First-principles data

Crystal  Symmetry  Method  Result  measured
ZnBeTe2  R3m, no. 160  HSEsol  theoretical least direct gap 2.98 eV; theoretical band gap with spin-orbit coupling 2.13 eV; density 5.50 g/cm³; energy above competing phases 33 meV/atom  -
Cs3BiS3  P213, no. 198  HSE06 hybrid DFT  theoretical least direct gap 3.29 eV; theoretical band gap with spin-orbit coupling 3.07 eV  -
RbCuO2  Cmcm, no. 63  HSE06 hybrid DFT  theoretical least direct gap 3.42 eV  -
NaLi3O2  P4/nmm, no. 129  r2SCAN meta-GGA  theoretical least direct gap 4.86 eV  -
bismuth stannate (Bi2Sn2O7)  P41212, no. 92  HSE06 hybrid DFT  theoretical least direct gap 3.79 eV  -
strontium hexagallate (SrGa12O19)  P63mc, no. 186  HSE06 hybrid DFT  theoretical least direct gap 3.98 eV  -
LiInOF2  Pnma, no. 62  HSE06 hybrid DFT  theoretical least direct gap 4.61 eV  -
Bi3O2S2I  P4nc, no. 104  HSE06 hybrid DFT  theoretical least direct gap 1.77 eV  -
luzonite-type In3GaAs4  P-43m, no. 215  HSE06 hybrid DFT  theoretical least direct gap 0.58 eV; theoretical band gap with spin-orbit coupling 0.45 eV  In0.75Ga0.25As (alloy, F-43m): band gap = 0.57 eV (12 K, band-to-band photoluminescence peak); In3GaAs4 (alloy, F-43m): band gap = 0.57 eV (13 K, photoluminescence)
copper aluminum ditelluride (CuAlTe2)  I-42d, no. 122  HSE06 hybrid DFT  theoretical least direct gap 2.27 eV  band gap = 2.06 eV (approximate)
AgAuSe  C2/m, no. 12  r2SCANh  theoretical least direct gap 1.04 eV; theoretical band gap with spin-orbit coupling 0.91 eV; density 9.45 g/cm³; energy above competing phases 3 meV/atom  -
Co2RuO6  R-3  HSE06 hybrid DFT  theoretical least direct gap 2.32 eV  -